DFT results

Q: What does N12 give for BeOsPb (space group I4mm)?
A: The atomic volume is 15.6 A^3/atom.

Q: What does r2SCAN meta-GGA give for SnSi3 (space group Pmmn, #59) (-4.5% uniaxial strain along [010], other dimensions held)?
A: The mean nearest-neighbor separation is 2.360 Å, the d_min(Sn–first shell) is 2.537 Å and the maximum distance from Sn to its first-shell neighbors is 2.553 Å.

Task: estimate the HSE06 hybrid DFT result for SnSi5P6 (space group Cm, #8).
Answer: theoretical energy gap 0.82 eV

Q: What does DFT-LDA give for vanadium mononitride (space group P-62m, #189)?
A: The atomic volume is 8.9 A^3/atom.
Experiment gives VN (Fm-3m) a volume of 8.82 Å³/atom (293 K, diffraction).

Q: What does r²SCAN50 give for LiFeI4 (space group I-4, #82)?
A: The largest atomic spin magnetic moment is 4.118 μB.

Q: What does HSE06 hybrid DFT give for Sc3C (space group R-3c, #167) (on the lattice of Sc3O)?
A: The theoretical energy gap is 0.00 eV.

Task: estimate the HSE06 hybrid DFT result for Co3Al (space group Fm-3m) (remark: doubtful).
Answer: atomic volume 11.9 A^3/atom

Task: estimate the HSE06 hybrid DFT result for ScAgGa (space group P-6m2, #187) (+0.75% uniaxial strain along [1-100]).
Answer: atomic volume 18.7 A^3/atom

Q: What does PBEsol+DMFT give for Ta3Mo3Pt2 (space group R32, #155)?
A: The theoretical energy gap is 0.00 eV.

Q: What does DFT (PBEsol) give for Ni9CuAg2 (space group C2/m, #12) (remark: doubtful: it relaxed to a cell whose proportions differ from the given one's by over 8%)?
A: The mixing enthalpy with respect to R-3m Ni3Cu and R-3m Ni3Ag is 5.171 meV/atom, the Poisson's ratio ν_H in the Hill approximation is 0.330, the isotropic aggregate V_P is 5.518 km/s, the v_t (polycrystal) is 2.780 km/s and the θ_D^el is 410.6 K.

Q: What does r2SCAN meta-GGA give for Na3WO3F3 (space group R3, #146) (remark: doubtful)?
A: The harmonic average of the effective mass of holes over crystal directions is 9.098 mₑ.

Task: estimate the vdW-DF2 result for InSnCu4 (space group F-43m, #216).
Answer: average DOS within approximately ±0.2 eV of the Fermi level 0.224 states/eV per atom

Task: estimate the vdW-DF3-opt2 result for Rb2TeF4Br2 (space group I4/mmm).
Answer: harmonic average of the effective mass of holes over crystal directions 0.601 mₑ, arithmetic mean of the Voigt and Reuss shear moduli 3.44 GPa, aggregate Young's modulus Y (VRH) 9.67 GPa, elastic constant C11 26.88 GPa and elastic constant C12 7.39 GPa

Task: estimate the DFT (PBEsol) result for YZrNb2Ge2 (space group P4mm, #99).
Answer: atomic volume 19.3 A^3/atom

Task: estimate the r2SCAN meta-GGA result for beta-TaNO (space group P2_1/c, #14) (-0.8% biaxial strain in the (010) plane).
Answer: lattice constant a 4.933 Å, lattice parameter b 5.062 Å, unit-cell edge length c 5.145 Å, ρ 11.06 g/cm3, mean nearest-neighbor separation 2.023 Å and d_min(O–first shell) 2.012 Å
Experiment gives TaNO (baddeleyite (monoclinic), P21/c) a = 4.967, b = 5.035, c = 5.183 Å (300 K, powder XRD, on the paper's own axes).

Task: estimate the HSE12 result for Ba2HFCl2 (space group P-4m2, #115).
Answer: theoretical direct band gap 5.449 eV, arithmetic mean of the Voigt and Reuss shear moduli 19.60 GPa, aggregate Young's modulus Y (VRH) 50.54 GPa, elastic constant C11 70.38 GPa, elastic constant C12 21.12 GPa and elastic constant C13 30.50 GPa